First-principles data

RbBi3O4I2 (Amm2) by DFT-r2SCAN => mean atomic volume 24 Å^3/atom
U2H2BrCl3 (P3m1) by r2SCAN+rVV10 => electron effective mass 14.00 mₑ
CoPd (Cmmm) by DFT-r2SCAN => m(Co) 2.18 μ_B, m(Pd) 0.34 μ_B [observed: Co0.5Pd0.5 (alloy, Fm-3m): ordered moment 1.97 μB (for Co, magnetic diffuse neutron scattering); CoPd (phase not stated): ordered moment 0.35 μB (for Pd, neutron diffraction)]
SrRhSn3 (I4mm) by DFT-r2SCAN (remark: metallic, and in good metals electrons carry most of the heat) => bulk/shear modulus ratio 2.78, longitudinal sound velocity vL 3.84 km/s, transverse speed of sound 1.89 km/s, mean sound speed 2.12 km/s, TD 214 K, minimum phonon thermal conductivity 0.49 W/m·K
pyrochlore ytterbium stannate by DFT-r2SCAN => electron density-of-states effective mass 5.7 mₑ, NC (300 K) 3.5e+20 per cm³, CB1–CB2 separation within the CBM spin channel 0.01 eV, absolute energy difference between the majority- and minority-spin conduction band edges 2.62 eV, hole effective mass mh* 16 mₑ, DOS effective mass m*_DOS (holes) 11 mₑ
C16H19NO4 (P2_1) by r2SCAN+rVV10 shifted to the HSE06 gap => zero-frequency electronic refractive index 1.70, high-frequency relative permittivity 2.88, refractive index n (λ = 589 nm) 1.74, birefringence in the long-wavelength limit 0.253, birefringence at 589 nm 0.303, Abbe value 20
CuScSnTe3 (Cmcm) by r2SCAN+rVV10 => Sc quadrupolar coupling constant CQ (absolute value) 7.30 MHz, highest-frequency Sc NQR line 1.56 MHz, electric field gradient Vzz at Sn -4.38 ×10²¹ V/m², EFG asymmetry parameter η at the Sn site 0.71
Cs3Y2Br9 (R-3c) by r2SCAN+rVV10 shifted to the HSE06 gap => n(E ⊥ c) at 589 nm 1.85, refractive index along the c axis at 589 nm 1.83
Zr6AgSb2 (P-62m) by DFT-r2SCAN => absorption cross section per particle volume (C_abs/V) for a small sphere immersed in water, 400 to 700 nm 16 μm²/μm³, absorption cross section per particle volume (C_abs/V) for a small sphere immersed in water, 700 to 1350 nm 4.7 μm²/μm³
Rb3Sm(BO3)2 (P-3m1) by DFT-r2SCAN => energy separation between the two highest valence bands 0.18 eV
BaCaMnTe3 (Pnma) by r2SCAN+rVV10 => shortest Mn–Te distance 2.66 angstrom, shortest Ca–Te distance 3.34 angstrom, shortest Ba–Te distance 3.43 angstrom
TlIn4S5Br (P2_1/m) by DFT-r2SCAN => computed spin-orbit-corrected direct band-gap energy 1.76 eV
cadmium tetrahydroborate (P4_2nm) by DFT-r2SCAN => mean Cd Bader volume 18.6 Å3, mean B Bader volume 3.9 Å3, mean H Bader volume 9.7 Å3
rubidium hexachlorotechnetate (Fm-3m) by r2SCAN+rVV10 => mean Bader charge on rubidium atoms 0.88 e, mean Bader charge on technetium atoms 1.72 e, mean Bader charge on chlorine atoms -0.58 e
beta-mercury(I) molybdate by DFT-HSE06 => computed lowest direct bandgap 2.73 eV, computed E_gap with SO coupling 2.72 eV, computed spin-orbit-corrected direct band-gap energy 2.72 eV
Fr2TlF5 (P4/mmm) by DFT-r2SCAN => electron effective mass 0.83 mₑ
C12H7ClFN3 (P-1) by DFT-r2SCAN => bandgap (r2SCAN, SOC not included) 2.64 eV
SrYCuTe3 (Pnma) by r2SCAN+rVV10 => ΔEf -1.4 eV per atom
Cs5Ac2F12 (C2/m) by DFT-r2SCAN => density of states at the Fermi level with spin-orbit coupling 0.60 per eV per atom
La12Co5Ga (C2/m) by DFT-r2SCAN => mean atomic volume 28 Å^3/atom
tin sesquiselenide (R-3c) by r2SCAN+rVV10 => interband part of Im ε(ω) at a photon energy of 0.5 eV 50, interband part of Im ε(ω) at a photon energy of 0.75 eV 18, interband part of Im ε(ω) at a photon energy of 1 eV 5.7, interband part of Im ε(ω) at a photon energy of 1.25 eV 1.9, interband part of Im ε(ω) at a photon energy of 1.5 eV 4.0, interband part of Im ε(ω) at a photon energy of 2 eV 9.7
ScUO4 (P2_1/c) by r2SCAN+U => electron density-of-states effective mass 2.9 mₑ, NC (300 K) 1.2e+20 per cm³, CB1–CB2 separation within the CBM spin channel 0.00 eV, DOS effective mass m*_DOS (holes) 38 mₑ, Nv at 300 K 5.8e+21 per cm³, separation of the two highest valence bands in the VBM spin channel 0.00 eV
MgRh4In3 (I4/mmm) by DFT-r2SCAN => ρλ along the worst axis 24.7 ×10⁻¹⁶ Ω m²
Ca2LaUS6 (R3) by r2SCAN+rVV10 => computed lowest direct bandgap 1.47 eV, computed E_gap with SO coupling 1.22 eV
RbLiPaCl6 (P-31c) by r2SCAN+rVV10 => magnitude of the spin contribution to the protactinium magnetic moment in the presence of SOC 0.86 μ_B, total spin moment M_spin with spin–orbit coupling (SOC) 0.93 μB per formula unit
Ca2AuP2 (C2/m) by DFT-r2SCAN => modulus of elasticity in shear 29.1 GPa, E-modulus 76.2 GPa, ν 0.31, calculated density 5.16 g/cc, K 64.2 GPa, universal anisotropy 3.1
Fe5Si2B (I4/mcm) by DFT-r2SCAN => calculated density 6.85 g/cc
strontium metatantalate (P4/mmm) by r2SCAN shifted to the HSE06 gap => energy at which direct absorption first reaches 1 per micrometre 4.31 eV, computed absorption edge offset above Eg 0.67 eV, energy at which direct absorption first reaches 10 per micrometre 4.93 eV, 589 nm absorption coefficient due to k-conserving transitions 0.00 per μm, ideal solar conversion efficiency of a 0.5 micron thick PV cell without phonon-assisted absorption 0.0 %
Y4Mg2C (Cmmm) by DFT-r2SCAN => bulk modulus B0 56 GPa
HfRh5In4 (P4/mmm) by DFT-r2SCAN => mean Bader charge on hafnium atoms 1.71 e, mean Bader charge on rhodium atoms -0.86 e, mean Bader charge on indium atoms 0.64 e
SrNi2Sn2O7 (I4/mmm) by r2SCAN+U => mean atomic volume 12 Å^3/atom
K2BaMgSb2 (Pmc2_1) by r2SCAN+rVV10 => shortest Mg–Sb distance 2.96 angstrom, shortest K–Sb distance 3.38 angstrom, shortest Ba–Sb distance 3.45 angstrom